Computed values

PBE predicts that a GeSiW(110) slab (space group I4mm) (6.9 Å film) (remark: doubtful: it includes the strain energy of another functional's geometry) has an E_surf of 1.96 J/m^2. BLYP gives a rocksalt BiSc(001) slab (8.9 Å film) an E_surf of 0.34 J/m^2. HSE06@PBE gives a M-NbO4Y(110) slab (14.4 Å film) a calculated smallest direct gap of 5.623 eV. In experiments on bulk NbO4Y (monoclinic fergusonite, C2/c), the band gap is 4.55 eV (powder, UV-vis diffuse reflectance). PBEsol gives a substitutional molybdenum impurity at the manganese site (Mo_Mn) in Mn2Si2Sm (space group I4/mmm) (under -3% of biaxial strain in the (001) plane (on the ordered crystal's own axes), 25% Mo) a cell length a of 3.762 Å, a lattice parameter c of 10.97 Å, a mean dopant–neighbour distance over the 4 closest atoms of 2.460 Å and a ΔV_atom/V_atom of 2.567 %.